First-principles data

Q: What does r2SCAN meta-GGA give for trigonal AlRuTi2 (P3m1)?
A: The volume per atom is 15.7 Å³/atom.

Q: What does DFT (PBEsol) give for L10 CuNi (remark: without LO-TO splitting)?
A: The ω_max(Γ) is 289 1/cm.

Task: estimate the DFT (PBEsol) result for HfTa3C4 (P4/mmm).
Answer: incompressibility 320 GPa

Q: What does PET-OMAD-S (machine-learned potential) give for cubic AlP (uniaxial [111] strain of +1%)?
A: The average κ_L at 300 K is 85.01 W/(m K), the lattice contribution to the thermal conductivity normal to the c axis at 300 K is 86.20 W/(m K), the lattice thermal conductivity κ_L along c at 300 K is 82.63 W/(m K) and the κ_l,avg (300 K, no isotope scattering) is 85.01 W/(m K).
In the lab, unstrained AlP (F-43m) shows a thermal conductivity of 0.9 W/(cm K) (300 K). In the lab, unstrained AlP (sphalerite, F-43m) shows a thermal conductivity of 92 W/(m K) (300 K). In the lab, unstrained AlP (zincblende, F-43m) shows a thermal conductivity of 0.9 W/(cm K).

Q: What does LDA (VWN) give for MoP (P-6m2)?
A: The DOS near E_F (about ±0.2 eV) is 0.385 states/eV per atom, the average electron speed at the Fermi level is 6.297 10⁵ m/s, the ħω_p (directional average) is 5.545 eV, the intraband plasma energy for polarisation parallel to the basal plane is 5.246 eV, the ħω_p,c is 6.099 eV and the ⟨ρλ⟩ (orientational average) is 11.04 10⁻¹⁶ Ω m².

Q: What does PBEsol on HSE06 bands+SOC give for tetragonal B3N2P (I-4m2) (-1% isotropic strain within the (100) plane)?
A: The electron mobility averaged over all directions at 300 K is 529.7 cm²/Vs, the average electron mobility μ_e parallel to the strain plane at 300 K is 559.0 cm²/Vs, the out-of-plane electron mobility at 300 K under in-plane strain is 471.1 cm²/Vs and the in-plane averaged hole mobility μ_h (strained plane, T = 300 K) is 289.4 cm²/Vs.

Q: What does SevenNet-0 (machine-learned potential) give for trigonal Sn2CuAu (P-3m1)?
A: The heat of formation is -0.12 eV per atom.

Task: estimate the DFT (PBEsol) result for tetragonal IrPtRuNb (P4mm).
Answer: ⟨ρλ⟩ (orientational average) 9.404 10⁻¹⁶ Ω m², resistivity–mean free path product in the basal plane 7.299 10⁻¹⁶ Ω m², c-axis resistivity–mean free path product 22.22 10⁻¹⁶ Ω m², VRH Poisson's ratio 0.317, speed of sound (longitudinal, polycrystalline) 5.240 km/s and transverse sound velocity v_t of the polycrystalline aggregate 2.711 km/s

Q: What does DFT (PBEsol) give for trigonal Al2NP (P3m1) (remark: doubtful: the k-mesh, or the interpolation on it, may be too coarse)?
A: The α_⊥c(300 K) is 6.319 ×10⁻⁶ K⁻¹ and the linear expansion coefficient α_∥c at 300 K is 1.215 ×10⁻⁶ K⁻¹.

Task: estimate the DFT (PBEsol) result for tetragonal RhAl5Sc2 (I4/mmm).
Answer: volume per atom 16.3 Å³/atom

Q: What does r2SCAN meta-GGA give for beta-Sn (I41/amd) (-2.4% biaxial strain in the (001) plane)?
A: The resistivity–mean free path product in the basal plane is 8.383 10⁻¹⁶ Ω m² and the c-axis resistivity–mean free path product is 9.188 10⁻¹⁶ Ω m².

Task: estimate the WC result for hcp Ag (P6_3/mmc).
Answer: volume per atom 16.7 Å³/atom
Measurements on Ag (P63/mmc) find a volume of 17.81 Å³/atom (diffraction).

Q: What does PET-OMat-S (machine-learned potential) give for tetragonal ordered Mg0.5Hg0.5S (P-4m2) (+2% isotropic strain within the (001) plane)?
A: The volume per atom is 25.1 Å³/atom.

Task: estimate the PET-OMAD-S (machine-learned potential) result for cubic AgMgSb (F-43m) (under an applied pressure of 1.5 GPa) (remark: without LO-TO splitting).
Answer: ω_max(Γ) 187 1/cm

Q: What does DFT (PBEsol) give for rhombohedral CSi3 (R3m)?
A: The DOS near E_F (about ±0.2 eV) is 0.204 states/eV per atom and the average electron speed at the Fermi level is 7.238 10⁵ m/s.

Q: What does DFT (PBE) give for Ti2CuAl (P4/mmm)?
A: The DOS near E_F (about ±0.2 eV) is 0.904 states/eV per atom.

Q: What does DFT (PBEsol) give for MoPt2 (Immm)?
A: The volume per atom is 14.9 Å³/atom.
Experiment gives it a volume of 15.06 Å³/atom (diffraction).

Q: What does vdW-DF give for cubic TlSr (Pm-3m)?
A: The volume per atom is 36.5 Å³/atom.
As measured, it has a volume of 32.58 Å³/atom (diffraction).

Task: estimate the DFT (PBEsol) result for w-BN (under an applied pressure of 5 GPa).
Answer: volume per atom 5.8 Å³/atom
In experiments on BN (F-43m) at ambient pressure, the volume is 5.91 Å³/atom (diffraction).

Task: estimate the PBE+D3(BJ) result for zinc-blende CdSe (F-43m).
Answer: volume per atom 28.7 Å³/atom
Measurements on CdSe (P63mc) find a volume of 28.05 Å³/atom (diffraction).

Task: estimate the DFT-LDA result for tetragonal ordered K2Te0.5Se0.5 (P4/mmm).
Answer: mixing enthalpy with respect to Fm-3m K2Te and Fm-3m K2Se 7.930 meV per atom

Q: What does DFT (PBEsol) give for zinc-blende ZnS (F-43m)?
A: The incompressibility is 79 GPa.
Measurements on it find a bulk modulus of 76.37 GPa (zincblende).

Task: estimate the PET-OMAD-S (machine-learned potential) result for tetragonal AlTa2Ti (P4/mmm) (remark: without LO-TO splitting).
Answer: ω_max(Γ) 294 1/cm

Task: estimate the DFT (PBE) result for rock-salt ScSb.
Answer: elastic stiffness constant C44 23.85 GPa, ħω_p (directional average) 2.841 eV, ⟨ρλ⟩ (orientational average) 41.23 10⁻¹⁶ Ω m², VRH Poisson's ratio 0.270, speed of sound (longitudinal, polycrystalline) 4.585 km/s and transverse sound velocity v_t of the polycrystalline aggregate 2.572 km/s

Q: What does DFT (PBEsol) give for orthorhombic ordered Ge0.25Si0.75 (Fmm2)?
A: The unit-cell parameter a is 3.874 Å, the unit cell dimension b is 9.432 Å, the c is 9.543 Å, the crystallographic density D_x is 2.988 g/cm3 and the average nearest-neighbour interatomic distance is 2.360 Å.

Task: estimate the PET-MAD-S 1.6 (machine-learned potential) result for rock-salt SrTe (Fm-3m) (at 1 GPa).
Answer: average κ_L at 300 K 11.22 W/(m K) and κ_l,avg (300 K, no isotope scattering) 11.58 W/(m K)

Q: What does DFT (PBEsol) give for zinc-blende BP (uniaxial [111] strain of +1%)?
A: The unit-cell parameter a is 4.533 Å, the crystallographic density D_x is 2.980 g/cm3, the average nearest-neighbour interatomic distance is 1.960 Å, the shortest bond length from P to its first coordination sphere is 1.960 Å, the maximum first-shell P–neighbour separation r_max is 1.972 Å and the ⟨ε_⊥⟩ is -0.092 %.
Experiment gives unstrained BP (cubic, F-43m) a density of 2.9 g/cm³ (298 K). Experiment gives unstrained BP (zinc blende, F-43m) a = 4.538 Å (single crystal, 100 K, single-crystal XRD).

Q: What does PET-MAD-S 1.6 (machine-learned potential) give for cubic V2W (Fd-3m)?
A: The lowest zone-center optical phonon frequency (negative if imaginary) is 126.3 1/cm.

Task: estimate the DFT (PBE) result for breithauptite (NiSb) (under an applied pressure of 10 GPa).
Answer: DOS near E_F (about ±0.2 eV) 0.435 states/eV per atom

Task: estimate the DFT (PBEsol) result for CaF2-type NiSi2 (uniaxial [001] strain of -0.75%).
Answer: DOS near E_F (about ±0.2 eV) 0.294 states/eV per atom, average electron speed at the Fermi level 6.582 10⁵ m/s, ħω_p (directional average) 5.515 eV, intraband plasma energy for polarisation parallel to the basal plane 5.551 eV, ħω_p,c 5.443 eV and ⟨ρλ⟩ (orientational average) 12.98 10⁻¹⁶ Ω m²
When unstrained NiSi2 (Fm-3m) is measured, the plasma energy is 4.6 eV (Drude fit to optical constants). When unstrained NiSi2 (Fm-3m) is measured, the plasma energy is 4.6 eV.

Q: What does DFT (PBEsol) give for hexagonal WNb2CN2 (P-6m2)?
A: The incompressibility is 339 GPa.

Task: estimate the r2SCAN meta-GGA result for orthorhombic Cu2NbTi (Pmmm) (remark: without LO-TO splitting).
Answer: ω_max(Γ) 271 1/cm